DFT (PBEsol) run on tetragonal HfCo4Al8 (I4/mmm, no. 139) finished: density of states within about 0.4 eV of the Fermi energy = 0.617 states/eV per atom
DFT (r2SCAN) run on gallium(III) nitride (GaN), 2D form finished: ionization energy = 5.5 eV
TPSS run on NbMoN2 (P-3m1) finished: density of states within about 0.2 eV of the Fermi energy = 0.382 states/eV per atom, average band velocity magnitude at EF = 6.207 10⁵ m/s
mBJ run on tetragonal YIn4N5 (I4/m, no. 87), +0.75% biaxial strain in the (001) plane finished: electron band mass = 0.17 m0
DFT (PBE) run on tetragonal STO (I4/mcm, no. 140) finished: a-axis lattice constant = 5.557 Å, unit-cell parameter c = 7.897 Å, ρ_calc = 4.997 g cm⁻³, avg. NN distance rNN = 2.111 Å; vs measured: a = 5.511, c = 7.796 Å (diffraction); SrTiO3 (isometric, Pm-3m): density = 5.13 g/cm³ (single crystal)
DFT (PBEsol) run on SnSSe (Cm) finished: average volume per atom = 25 Å³ per atom
optB88-vdW run on tetragonal TaSbSe5 (I4mm, no. 107), at 20 GPa finished: density of states within about 0.2 eV of the Fermi energy = 0.555 states/eV per atom
DFT (PBE) run on tetragonal Sc2O2Te (I4/mmm, no. 139) finished: lowest zone-center optical phonon frequency (negative if imaginary) = 49.37 1/cm
HSE06@PBE run on tetragonal Mg3ZnO4 (P4/mmm, no. 123), -1.5% uniaxial strain along [001] finished: calculated direct band gap = 5.718 eV
vdW-DF-C09 run on rhombohedral HfNb4C5 (R-3m, no. 166), +2.4% biaxial strain in the (0001) plane, other dimensions held (remark: doubtful) finished: density of states within about 0.2 eV of the Fermi energy = 0.249 states/eV per atom
DFT (PBEsol) run on monoclinic Na2Sb2TeSe3 (Pm, no. 6), -3% biaxial strain in the (001) plane, other dimensions held finished: avg. NN distance rNN = 2.861 Å, minimum distance from Na to its nearest neighbors = 2.860 Å, distance from Na to its farthest first-shell neighbor = 3.063 Å
DFT (r2SCAN) run on tetragonal InBAs2 (P-4m2, no. 115), +3% biaxial strain in the (001) plane finished: density of states within about 0.2 eV of the Fermi energy = 0.016 states/eV per atom, strain energy per atom = 14.96 meV per atom, mean in-plane stress σ∥ (positive = tensile) = 3.781 GPa
DFT (PBEsol) run on trigonal PbSbAsO6 (P-31c, no. 163), +2.4% biaxial strain in the (0001) plane, other dimensions held (remark: doubtful) finished: strain energy per atom = 16.20 meV per atom
PET-MAD-S 1.6+D3(BJ) (machine-learned potential) run on tetragonal Sc4YN5 (I4/mmm, no. 139) (remark: without LO-TO splitting) finished: ω_max(Γ) = 644 1/cm
MACE-MPA-0 (machine-learned potential) run on orthorhombic Zr2TiVSi4 (Pmm2, no. 25) (remark: without LO-TO splitting) finished: ω_max(Γ) = 361 1/cm
r2SCAN+D3(BJ) run on tetragonal ZnSn3O4 (I4mm, no. 107), +1% uniaxial strain along [001] finished: harmonic average of the effective mass of holes over crystal directions = 1.004 m0, strain energy per atom = 0.185 meV per atom, uniaxial normal stress (compression negative) = 0.347 GPa
PET-MAD-S 1.6 (machine-learned potential) run on ScGa2In3N6 (Cm) finished: average volume per atom = 14 Å³ per atom
DFT (PBEsol) run on ferberite (iron(II) tungstate) (P2/c, no. 13), spins alternating (001) planes finished: net magnetization = 0.0 μB per atom
LAK run on CdCl2, sheet, +1.6% biaxial strain in its plane finished: strain energy per atom = 2.092 meV per atom, mean normal membrane stress (tension positive) = 0.605 N/m
DFT (PBE) run on CsRbI8 (Pc) finished: minimum distance from I to its nearest neighbors = 2.832 Å, distance from I to its farthest first-shell neighbor = 3.288 Å
EAM (force field) run on trigonal Fe3Co2Pt (P-3m1, no. 164) finished: average volume per atom = 11 Å³ per atom
DFT (LDA) run on tetragonal NaLiSe (P4/nmm, no. 129) finished: VRH shear modulus G = 20.52 GPa, isotropic Young's modulus in the Voigt–Reuss–Hill (VRH) scheme = 50.75 GPa, C11 = 56.51 GPa, C12 = 19.73 GPa, C13 = 18.78 GPa
DFT (PBEsol) run on monoclinic BNO4 (P2_1, no. 4), at 15 GPa finished: average volume per atom = 8 Å³ per atom
DFT (LDA) run on InAlO3 (R3c) finished: C33 = 255.5 GPa, C44 = 99.60 GPa